With PBEsol+D3(BJ), we obtain for monoclinic Sr2MgCl6 [#12] a theoretical band gap of 4.19 eV.

Calculations on Be4FeSi [F-43m] with LDA yield a theoretical band gap of 0.59 eV.

Calculations on tetragonal Cu3Al3SiSe8 [#81] with HSE06 yield a theoretical band gap of 2.62 eV.

Calculations on sodalite-type Sr4Al6O12S with HSE06 yield a theoretical band gap of 4.48 eV.

With r2SCAN, we obtain for trigonal YAlSi2 [#164] a theoretical band gap of 0.00 eV.

With HSE06, we obtain for Ba3Al2O6 [I4/mmm] a theoretical band gap of 3.07 eV.

With r2SCAN, we obtain for hexagonal TiIr3SiGe [#187] a theoretical band gap of 0.00 eV.

Calculations on rutile MgF2 with r2SCAN+D3(BJ)-ATM yield a theoretical band gap of 8.07 eV. Experiment gives it a band gap of 12.4 eV (reflectance).

With evGW0@r2SCAN, we obtain for Mg3HgZnS5 [R3m] a theoretical band gap of 2.54 eV.

With TM, we obtain for cubic Mo4NiGaS8 [#216] (on the lattice of Cr4NiGaS8) a theoretical band gap of 0.00 eV.

With HSE06, we obtain for rhombohedral Ba2Au3 [#166] a theoretical band gap of 0.00 eV.

With DD-PBE0, we obtain for CaPb2O5 [C2/c] a theoretical band gap of 1.73 eV.

With r2SCAN, we obtain for trigonal PdRu7Ge4 [#164] a theoretical band gap of 0.00 eV.

Calculations on rhombohedral Hf3V2C4N [#160] with HSE06 yield a theoretical band gap of 0.00 eV.

With mBEEF, we obtain for monoclinic Hf2FeCo6 [#12] a theoretical band gap of 0.00 eV.

Calculations on C8H6As2O2Te4 [P-1] (at 1.5 GPa) with HSE03 yield a theoretical band gap of 0.00 eV.

With PBEsol, we obtain for monoclinic Pb2SnCdTe4 [#12] a theoretical band gap of 0.00 eV.

Calculations on tetragonal Li2MnCl4 [#121] with PBEsol yield a theoretical band gap of 2.73 eV.

Calculations on rhombohedral NaFeBi2O6 [#146] with PBEsol yield a theoretical band gap of 0.00 eV.

With r2SCAN, we obtain for Sc4Bi3Se [Cmmm] (Immm order with 42% unlike pairs) a theoretical band gap of 0.00 eV.

With HSE06, we obtain for K2LiAg3V2O8 [P-4] (+1% biaxial strain in the (001) plane) a theoretical band gap of 3.10 eV.

With r2SCAN, we obtain for orthorhombic Y2MnRu2 [#71] a theoretical band gap of 0.00 eV.

Calculations on monoclinic Ge5S4Se6 [#12] with r2SCAN+D3(BJ) yield a theoretical band gap of 0.21 eV.

With optB88-vdW, we obtain for wurtzite-stannite Cu2HgGeS4 [Pmn21] (+2.25% biaxial strain in the (010) plane) (remark: doubtful: the gap is so narrow that the bands may be crossed or inverted) a theoretical band gap of 0.02 eV. Experiment gives unstrained Cu2HgGeS4 (high-temperature orthorhombic, Pmn21) a band gap of 1.6 eV.